Crystal, observed, Theory, Volume [Å³ per atom]
rocksalt AgCl, volume 21.33 Å³/atom (diffraction), GGA-PBE, 22